Computed values

DFT-r2SCAN gives Ba₂Lu₂O₅ (space group P4/mmm) (biaxially strained by -3% in the (001) plane) an average high-frequency dielectric constant of 4.052, a polarization-averaged long-wavelength refractive index of 2.013 and an extraordinary minus ordinary refractive index of 0.025.

HSEsol predicts that AgSeO₃ (space group P2₁/m) (remark: without LO-TO splitting) has a top zone-centre optical mode of 861 cm^-1.

DFT-r2SCAN predicts that β-silicon nitride has a ΔEf of -1.28 eV atom⁻¹. Experiment gives it a formation enthalpy of -828 kJ/mol, or -1.226 eV/atom (powder, 298.15 K, fluorine combustion calorimetry).

DFT-HSE06 gives SrAu₂ZnSn (space group I4̄m2) a minimum optical phonon frequency ω_min at the Γ point (imaginary modes negative) of 43.75 cm^-1.

DFT-PBEsol gives ScHfN (space group P6̄m2) a DOS within ~0.2 eV of EF of 0.374 states/eV per atom, an arithmetic mean of the Voigt and Reuss shear moduli of 81.71 GPa, a Young's modulus (Voigt–Reuss–Hill average) of 204.4 GPa, a C11 of 317.8 GPa, a C12 of 86.01 GPa and a C13 of 49.02 GPa.

MS1 predicts that MnTe5 (space group P2/m) has a net spin moment of 0.00 μB/atom.

DFT-HSE06 gives P₂OSeS (space group P1) (lattice parameters set to As₂OSeS values) (remark: doubtful: the cells may differ in a second way, such as a distortion that only some of them made, so their differences needn't come from the stated change) a computed minimum direct band gap of 2.497 eV.

DFT-PBEsol predicts that RbK₃Na₄S₄ (space group I4mm) (applied [100]–[001] shear of +5.4%) (remark: without LO-TO splitting) has a top zone-centre optical mode of 241 cm^-1.

rigid-ion Morse (force field) gives ilmenite zinc metastannate an atomic volume of 11.2 Å³/atom.

DFT-r2SCAN predicts that BaCu₃O₄ (space group Cmmm) (uniaxial strain ∥ [001]: +4.5%, transverse dimensions constant) (remark: doubtful: two programs disagree under PBEsol) has an elastic strain energy of 6.220 meV per atom.

PET-OMAD-S (machine-learned potential) predicts that ZrTi₃Ta₄Si₄ (space group Amm2) has an arithmetic mean of the Voigt and Reuss shear moduli of 47.73 GPa, a Young's modulus (Voigt–Reuss–Hill average) of 129.8 GPa, a largest normal-mode wavenumber at the simulation cell's Brillouin-zone center of 401.5 cm^-1, a polycrystalline Poisson's ratio ν (Hill average) of 0.360, a longitudinal wave speed cL in a polycrystal of 4.954 km/s and an aggregate shear-wave velocity VS of 2.317 km/s.

DFT (LDA) predicts that Sr₂CaB₂O₆ (space group C2/m) (remark: doubtful: it includes the strain energy of another functional's geometry) has a ΔEf of -3.24 eV atom⁻¹.